Simulation summary

## ellisite (Tl3AsS3) (R3m), at 4 GPa
GW (G0W0 from PBEsol) results
calculated band gap: 1.0 eV

## La2NiMnS6 (Fm-3m, no. 225), at 5 GPa
PBE results
magnetic moment: 0.3 μB/atom

## Mg2ZnO3 (P-3m1, no. 164), +1.6% uniaxial strain along [0001]
r2SCAN+D4 results
hole mass (harmonic mean over directions): 1.098 m_e
energy relative to the unstrained cell: 2.403 meV/atom
uniaxial stress, positive in tension: 5.161 GPa

## ordered Sc0.8In0.2N (R-3m, no. 166), +1.5% biaxial strain in the (10-10) plane, other dimensions held
PBE results
hole mass (harmonic mean over directions): 0.407 m_e
energy relative to the unstrained cell: 7.273 meV/atom
mean in-plane stress, positive in tension: 6.631 GPa

## AgBiI4 (Imma, no. 74), +4.5% shear strain between [100] and [001]
vdW-DF results
remark: doubtful
electron effective mass: 0.46 m_e

## Ru2B3 (P63/mmc, no. 194), -1% biaxial strain in the (0001) plane
r²SCAN results
volume: 9 Å³/atom
measured: unstrained Ru2B3 (P63/mmc): volume = 9.36 Å³/atom (diffraction)

## Ba2TiMoS6 (P-3m1, no. 164)
PBEsol results
remark: doubtful
spin polarisation near the Fermi level: 22.47 %
largest spin moment on one atom: 0.265 μB

## CoNi2Si6 (Immm, no. 71)
r²SCAN results
calculated band gap: 0.0 eV

## KCdSb (P4/nmm, no. 129), -1% biaxial strain in the (001) plane
LDA results
remark: doubtful: the k-mesh, or the interpolation on it, may be too coarse
lowest optical phonon at the zone centre (negative if imaginary): 28.57 cm⁻¹

## wurtzite ZnO, -1.5% biaxial strain in the (0001) plane
Tersoff (force field) results
energy relative to the unstrained cell: 3.743 meV/atom
mean in-plane stress, positive in tension: -3.441 GPa

## zinc-blende HgSe (F-43m), +2.4% biaxial strain in the (001) plane
r²SCAN results
remark: doubtful: differences from other cells or methods may come from unequal k-meshes, smearings or other settings; without LO-TO splitting
highest zone-center phonon: 115 cm-1
measured: unstrained HgSe (F-43m): highest zone-centre phonon = 132 cm⁻¹ (far-infrared reflectivity)

## SrPbSnTiO6 (I-4), -1.5% biaxial strain in the (100) plane
LDA results
remark: doubtful
hole mass (harmonic mean over directions): 1.358 m_e

## rhombohedral Cr2Se3 (R-3), +1.2% biaxial strain in the (0001) plane
r²SCAN results
magnetic moment: 1.2 μB/atom

## NaInS2 (R-3m, no. 166), +2% biaxial strain in the (0001) plane
LDA results
energy relative to the unstrained cell: 6.008 meV/atom
mean in-plane stress, positive in tension: 2.530 GPa

## Li2O (Fm-3m, no. 225)
HSE06 results
calculated band gap: 6.6 eV
measured: band gap = 8.0 eV (single crystal)

## Cd3Zn3S5Se (P3m1, no. 156)
PBEsol results
lattice constant a: 3.977 Å
lattice constant c: 19.68 Å
density: 4.759 g/cm³
mean distance to the nearest neighbour: 2.391 Å

## Ni3Au3Sn2 (Pmm2)
PBE results
formation energy: 0.0 eV/atom

## LiTlIn2C2 (P-6m2, no. 187)
PET-MAD-S 1.6 (machine-learned potential) results
formation energy: 0.3 eV/atom

## ordered Zn0.5Cd0.5Se0.5Te0.5 (Pmm2, no. 25), -1% uniaxial strain along [010]
PBEsol results
lattice constant a: 4.269 Å
lattice constant b: 4.242 Å
lattice constant c: 18.37 Å
density: 5.755 g/cm³
mean distance to the nearest neighbour: 2.581 Å
shortest distance from Se to its first shell of neighbours: 2.494 Å

## AuIn8Sb (C222, no. 21)
SevenNet-l3i5 (machine-learned potential) results
remark: without LO-TO splitting
highest zone-center phonon: 118 cm-1

## cinnabar-type HgTe
PBE results
hole mass (harmonic mean over directions): 0.644 m_e
measured: HgTe (F-43m): hole mass = 0.5 m_e

## ordered Ca0.5Sr0.5HfO3 (P4/mmm, no. 123), at 10 GPa
PBEsol results
volume: 13 Å³/atom

## NbMoN2 (P-3m1, no. 164), -3% biaxial strain in the (0001) plane
PBEsol results
density of states within about 0.2 eV of the Fermi level: 0.448 states/eV per atom
energy relative to the unstrained cell: 42.59 meV/atom
mean in-plane stress, positive in tension: -22.18 GPa

## MgCNi3 (Pm-3m, no. 221)
SevenNet-l3i5 (machine-learned potential) results
formation energy: -0.2 eV/atom

## ZrTaC2 (P4/mmm, no. 123)
PET-OMAD-S (machine-learned potential) results
shear modulus (Hill average): 161.5 GPa
Young's modulus (Hill average): 401.8 GPa
elastic constant C11: 459.4 GPa
elastic constant C12: 220.3 GPa
elastic constant C13: 97.61 GPa
elastic constant C33: 604.1 GPa

## Al2B2N3P (Cm)
PET-MAD-S 1.6 (machine-learned potential) results
volume: 10 Å³/atom

## Au2PdInSn4 (P2/m), +1.5% biaxial strain in the (001) plane, other dimensions held
SevenNet-l3i5 (machine-learned potential) results
energy relative to the unstrained cell: 4.097 meV/atom
mean in-plane stress, positive in tension: 1.708 GPa

## NaHgFeF6 (P321, no. 150)
PBE+U results
formation energy: -2.5 eV/atom

## WSeTe, sheet
PET-OMAD-S (machine-learned potential) results
remark: without LO-TO splitting
highest zone-center phonon: 282 cm-1

## ordered Cd0.5Hg0.5S0.5Te0.5 (P3m1, no. 156), +0.5% uniaxial strain along [0001]
PBE+D3(BJ) results
volume: 30 Å³/atom

## ZrNbNO3 (P21, no. 4)
PBEsol results
lowest optical phonon at the zone centre (negative if imaginary): 132.8 cm⁻¹
mean electronic relative permittivity: 7.389
long-wavelength refractive index (mean over directions): 2.718

## Li2PbSiO4 (Pmmm, no. 47)
PBE+D3(BJ) results
volume: 11 Å³/atom